Simulation summary

With DFT-HSE06, we obtain for monoclinic In2F3 in C2/m a calculated band gap of 1.66 eV.

Calculations on a neutral Nb vacancy in NbWO4 in I41md (36-atom cell, from the pure elements) with r2SCAN+SOC (remark: doubtful: it includes the strain energy of another functional's geometry) yield a defect formation energy of 3.54 eV.

Calculations on a (101)-oriented surface of tetragonal ScTa4Fe5 in P4/mmm (8.9 Å film) with DFT-PBEsol yield a γ_surf of 3.11 J m⁻².

With vdW-DF, we obtain for a (001) film of MoNiB2 (about 13 Å thick (on the ordered crystal's own axes)) a DOS near E_F (about ±0.2 eV) of 0.324 states/eV per atom.

With DFT-r2SCAN, we obtain for a (0001)-oriented surface of trigonal Fr2ThI6 in P-3m1 (13.7 Å film) an ionization energy of 6.15 eV.

With DFT (LDA), we obtain for a (110)-oriented surface of tetragonal ZrNb2Mo in P4/mmm (9.1 Å film) a work function of 3.97 eV.

Calculations on a (101)-oriented surface of tetragonal MnFe2Al3 in P4/mmm (10.8 Å film) with rev-vdW-DF2 yield a work function of 4.26 eV.

Calculations on trigonal CdGeTeO6 in P312 with mBEEF yield a directional harmonic mean hole mass ⟨1/m_h*⟩⁻¹ of 1.245 m₀.

Calculations on a free-standing 2D crystal of monoclinic IrSnSe4 in C2/m (4 layers) with optB86b-vdW yield a work function of 5.82 eV.

Calculations on a (100)-oriented surface of orthorhombic TiPSe in Immm (10.0 Å film) with DFT-PBEsol yield a γ_surf of 1.40 J m⁻².

With DFT-PBEsol, we obtain for a (100)-oriented film of AuIn3 (about 10 Å thick, with Cu for the outermost In) (remark: doubtful: the cells may differ in a second way, such as a distortion that only some of them made, so their differences needn't come from the stated change) a DOS near E_F (about ±0.2 eV) of 0.480 states/eV per atom.

Calculations on a Cd atom occupying an In lattice site (CdIn) in rhombohedral InGa3PAs3 in R3m (1 in 4) with DFT-HSE06 (remark: doubtful: it includes the strain energy of another functional's geometry) yield an energy of substitution of 0.90 eV.

Calculations on a (001)-oriented film of RbNaCdO2 (about 7 Å thick (on the ordered crystal's own axes), with K for the outermost Rb) with DFT-PBEsol yield an ionization energy of 3.93 eV.

Calculations on a Mo atom occupying a Ta lattice site (MoTa) in orthorhombic Bi3TaO7 in C2221 (1 in 4) with DFT-r2SCAN yield a cell parameter a of 7.872 Å, a b of 10.93 Å, a lattice parameter c of 7.633 Å, an average distance from the dopant site to its 6 nearest neighbors of 1.986 Å and a ΔV_atom/V_atom of 0.301 %.

Calculations on the (110) surface of Ru2NiGeSi2 in P4/mmm (6.3 Å film) with DFT-PBEsol yield a γ_surf of 1.34 J m⁻².

Calculations on a (110)-oriented surface of tetragonal Mg2SSe in I-42d (10.2 Å film) with rSCAN yield an ionization energy of 6.45 eV.

With DFT-r2SCAN, we obtain for a (10-10)-oriented surface of trigonal Ni2AuCuSn4 in P-3m1 (10.5 Å film) a γ_surf of 1.01 J m⁻².

Calculations on tetragonal Pt3Al in P4/mbm with PET-OMat-S (machine-learned potential) yield a heat of formation of -0.70 eV atom⁻¹. Measurements on it find a formation enthalpy of -280 kJ/mol (quoted from the de Boer 1988 and Pretorius 1991 compilations).

Calculations on a neutral Ir vacancy (VIr) (next to 10 Ir and 2 Si) in cubic Ir7Si in Fm-3m (32-atom cell) with OFR2 (remark: doubtful: the k-mesh, or the interpolation on it, may be too coarse) yield a DOS near E_F (about ±0.4 eV) of 0.830 states/eV per atom.

With DFT-r2SCAN, we obtain for the (100) surface of Y2ScRh3 in Cmmm (9.4 Å film) a work function of 3.72 eV.

Calculations on a (10-10)-oriented surface of trigonal Ni3Cu2Ga in P-3m1 (10.3 Å film) with DFT-r2SCAN yield a γ_surf of 2.11 J m⁻².

With DFT-r2SCAN, we obtain for TaNbC2 in P-3m1 a cell parameter a of 3.698 Å and a lattice parameter c of 8.862 Å.

Calculations on a (110)-oriented surface of tetragonal Zr5RuFe4 in P4/mmm (8.9 Å film) with MS0 (remark: doubtful: it includes the strain energy of another functional's geometry) yield a γ_surf of 2.22 J m⁻².

With WC, we obtain for an O atom occupying a N lattice site (O(N)) (site 1 of 3) in hexagonal Ta3V2N5 in P-6m2 (1 in 20) (remark: doubtful: it includes the strain energy of another functional's geometry) an energy of substitution of -0.65 eV.